Computed values

* Cu-Al compound CuAl7 (P4/mmm): PET-OMat-S (machine-learned potential) formation enthalpy 0.0 eV/atom
* cadmium zinc indium oxide (CdZn2In2O6) (R3m), ε_biax = +1.5% in the (11-20) plane: DFT (PBEsol) (remark: without LO-TO splitting) highest optical phonon frequency at Γ 676 1/cm
* sodium beryllium arsenide (NaBeAs) (P-6m2): DFT-LDA formation enthalpy -0.4 eV/atom
* Sc3CoPd2Ag3Zn3 (Imm2): AM05 net magnetic moment μ 0.1 Bohr magnetons per atom
* sinoite (Si2N2O), [001]–[100] shear strain: +1.12%: HSE06 hybrid DFT calculated minimum vertical band gap 6.576 eV
* ordered SrRu2GeAs0.5P0.5 (Amm2), ε_biax = +1% in the (100) plane: r2SCAN meta-GGA calculated bandgap 0.0 eV
* cobalt silicide (Co2Si) (Fm-3m): TM formation enthalpy -0.2 eV/atom; vs experimental value: Co2Si (Pnma): formation enthalpy -115.9 kJ/mol (298 K)
* ScCu5S (P4/mmm): DFT (PBEsol) D_calc 6.716 g/cm3, average nearest-neighbor distance ⟨d_NN⟩ 2.492 Å, unit-cell parameter a 3.683 Å, cell length c 7.194 Å, mean first-shell distance at the Cu site 2.583 Å
* Hf-Ag-Ga compound HfAgGa2 (P4/mmm), in the NbAgGa2 lattice: r2SCAN meta-GGA bulk resistivity × MFP, c direction 9.343 10⁻¹⁶ Ω m²
* Ni-Ag-Zn compound NiAg2Zn3 (P4/mmm): HSE06 hybrid DFT calculated bandgap 0.0 eV
* MoSSe (Pnma), on the lattice of ZrSSe: r2SCAN meta-GGA average nearest-neighbor distance ⟨d_NN⟩ 2.535 Å, average Mo-site bond length (7 nearest neighbors) 2.674 Å
* RuB2 (Pmmn), +1.5% shear strain between [001] and [100]: HSE06 hybrid DFT min. optical phonon freq. at Γ (imag. as negative) 152.6 1/cm
* ordered Al0.5Ga1.5S3 (P1): WC formation enthalpy -0.8 eV/atom
* Cs2TiBr5I (I4mm), ε_biax = -1% in the (110) plane: r2SCANh+SOC calculated bandgap 1.8 eV
* ordered In0.4Al0.6N (I-4m2): PET-OMat-S+D3(BJ) (machine-learned potential) min. optical phonon freq. at Γ (imag. as negative) 86.45 1/cm
* lead oxide (PbO2) (I41/amd), ε_biax = -3% in the (100) plane: DFT-LDA atomic volume 15 A^3/atom; vs experimental value: unstrained PbO2 (P42/mnm): volume 13.88 Å³/atom (diffraction)